Computed values

formula	space group	case	theory	remark	result	experiment
MnFePd3Ni3	P-4m2, no. 115	-	SevenNet-0 (machine-learned potential)	-	volume 13.1 Å³/atom	-
PtNiGe2	Pmc21, no. 26	+2% axial strain in the [001] direction	GGA-PBE	-	longest distance from Pt to its first shell of neighbours 2.964 Å; mean transverse strain -0.788 %	-
Al4PAs2Sb	Pmm2, no. 25	-1% axial strain in the [001] direction	MACE-MPA-0 (machine-learned potential)	-	volume 23.9 Å³/atom	-
ZnSiN2	P3m1, no. 156	biaxial ε_∥ = +1.2%, (0001) plane	PET-OMat-S (machine-learned potential)	-	energy relative to the unstrained cell 3.469 meV/atom; mean in-plane stress, positive in tension 4.235 GPa	-
AgPdNi2Si4	Pm, no. 6	-	SevenNet-0 (machine-learned potential)	doubtful: it relaxed to a cell whose proportions differ from the given one's by over 8%	lowest optical phonon at the zone centre (negative if imaginary) 73.32 cm⁻¹	-
Hf2ZrVO8	Pmm2, no. 25	-	MACE-MPA-0 (machine-learned potential)	-	lowest optical phonon at the zone centre (negative if imaginary) -200.8 cm⁻¹	-
CuO	P42/mmc	-	GGA-PBE	-	lowest optical phonon at the zone centre (negative if imaginary) 172.6 cm⁻¹	-
K4ZnAs2	R-3m, no. 166	-	GGA-PBEsol	doubtful	hole mass (harmonic mean over directions) 2.111 m_e	-
Ba2TiSnO6	P4/mmm, no. 123	-	HSE	-	calculated smallest direct gap 4.356 eV	-
Eu5Sn2As6	Pbam, no. 55	-	PBE+U	-	lattice constant a 12.52 Å; lattice constant b 14.00 Å; lattice constant c 4.288 Å	a = 12.281, b = 13.941, c = 4.203 Å (150 K, diffraction, on the paper's own axes)
Hg3In2S6	P3m1, no. 156	+3% axial strain in the [11-20] direction	vdW-DF2	-	energy relative to the unstrained cell 1.810 meV/atom; uniaxial stress, positive in tension 0.666 GPa	-
CsBr	P63/mmc, no. 194	-	PET-MAD-S 1.6 (machine-learned potential)	-	volume 60.3 Å³/atom	-
PbSnCl4	-	sheet, +2% uniaxial strain along a shortest lattice vector	HSE06@PBE	doubtful: the step to a band edge, which was taken from another method's bands, may not hold here	ionization energy 7.42 eV	-
NaBiS2	R-3m, no. 166	biaxial ε_∥ = +0.75%, (0001) plane	MACE-MPA-0 (machine-learned potential)	-	volume 24.7 Å³/atom	-
Pb3ZrTi2O9	Pmm2	-	GGA-PBEsol	doubtful	hole mass (harmonic mean over directions) 0.506 m_e	-
2H-SiC	P63mc	-0.8% biaxial strain in the (10-10) plane	GGA-PBE	-	hole mass (harmonic mean over directions) 0.723 m_e	unstrained SiC (6H, P63mc): hole mass 1 m_e